Calculated properties

## wolframite-type nickel molybdate, -1% biaxial strain in the (010) plane
r²SCAN results
remark: not the ground state
volume: 10.4 Å³/atom

## rhombohedral CsLaSe₂ (R3̄m, no. 166)
r2SCAN-L results
volume: 36.1 Å³/atom

## tetragonal Mn₂CoNi (I4̄m2, no. 119)
PET-OMat-S (machine-learned potential) results
volume: 11.2 Å³/atom

## monoclinic indium germanate
vdW-DF results
volume: 14.2 Å³/atom
expt.: volume = 12.54 Å³/atom (diffraction)

## trigonal Ti₂W₃S₄Se₆ (P3m1, no. 156)
rVV10 results
volume: 20.6 Å³/atom

## tetragonal Ba₂MnZn₂P₂O₂ (I4/mmm, no. 139)
r²SCAN results
volume: 18.5 Å³/atom

## Al3GaN3As (Cm)
PET-OMat-S (machine-learned potential) results
volume: 13.4 Å³/atom

## TaNbAsP (Pc)
BLYP results
volume: 17.8 Å³/atom

## orthorhombic Nb₃Ru (Immm, no. 71)
optB86b-vdW results
volume: 16.6 Å³/atom

## monoclinic Sc₃IrPt₂ (C2/m, no. 12)
GGA-PBEsol results
volume: 17.0 Å³/atom

## monoclinic Rb₂PbCd₂Se₄ (C2/m, no. 12)
HSE results
volume: 32.0 Å³/atom

## 3R-tungsten diselenide
GFN1-xTB (tight binding) results
remark: doubtful: it relaxed to a cell whose proportions differ from the given one's by over 8%
volume: 18.7 Å³/atom
expt.: WSe2 (P63/mmc): volume = 20.26 Å³/atom (diffraction)

## tetragonal Sn₂PbSi₅ (P4̄2m, no. 111), -1.5% uniaxial strain along [001]
HSE results
volume: 25.5 Å³/atom

## rhombohedral ordered Cd₀.₂Zn₀.₈S₀.₆Te₀.₄ (R3m, no. 160), at 4 GPa
WC results
volume: 22.8 Å³/atom

## tetragonal ScHf₄Cu (P4/mmm, no. 123)
rVV10 results
volume: 21.1 Å³/atom

## hexagonal HfTaCSb (P6̄m2, no. 187)
GGA-PBEsol results
volume: 16.1 Å³/atom

## tetragonal ZrCu₆Al (P4/mmm, no. 123)
MACE-MPA-0 (machine-learned potential) results
volume: 13.8 Å³/atom

## orthorhombic Ca₂CuO₃ (dicalcium cuprate) (Immm, no. 71), -1% biaxial strain in the (100) plane
GGA-PBEsol results
volume: 12.0 Å³/atom
expt.: unstrained Ca2CuO3 (Immm): volume = 12.56 Å³/atom (diffraction)

## orthorhombic ordered Ta₀.₂₅Nb₀.₇₅Mo (Pmmm, no. 47), +1.6% uniaxial strain along [010]
r²SCAN results
volume: 16.7 Å³/atom

## orthorhombic AgAl₃ (Cmcm, no. 63)
rMS-RPBEl results
volume: 16.7 Å³/atom

## rhombohedral ScNbP₂ (R3m, no. 160)
r²SCAN results
volume: 17.3 Å³/atom

## monoclinic MgTiO₃ (magnesium titanate) (C2/m, no. 12)
GGA-PBEsol results
volume: 11.5 Å³/atom
expt.: MgTiO3 (R-3): volume = 10.26 Å³/atom (diffraction)

## trigonal NaHf₂N₃ (P3̄m1, no. 164), +1% biaxial strain in the (0001) plane
PET-MAD-S 1.6 (machine-learned potential) results
volume: 12.7 Å³/atom

## tetragonal ordered Al₀.₅Ga₀.₅N (P4/nmm, no. 129), 4 + 4 superlattice
r²SCAN results
volume: 8.8 Å³/atom

## cubic PtCu₃ (Pm3̄m, no. 221), +2.4% biaxial strain in the (001) plane
SevenNet-0 (machine-learned potential) results
volume: 13.0 Å³/atom

## tetragonal Ga₂SiTe (I4̄2d, no. 122)
DFT-LDA results
volume: 24.9 Å³/atom

## Bi2VSbO8 (I-4)
r2SCAN+D3(BJ) results
volume: 13.1 Å³/atom

## trigonal Co₂AlGa₂ (P3̄m1, no. 164)
r²SCAN results
volume: 13.3 Å³/atom

## rhombohedral Mg₄S₃O₅ (R3, no. 146)
GGA-PBEsol results
volume: 12.6 Å³/atom

## tetragonal Pd₅Ge₇ (I4mm, no. 107)
HSE03 results
volume: 17.3 Å³/atom

## monoclinic In₂Al₄AsP₃Sb₂ (C2, no. 5)
r²SCAN results
volume: 25.3 Å³/atom

## Ca6CuAu2Bi3 (Immm)
optB88-vdW results
volume: 26.8 Å³/atom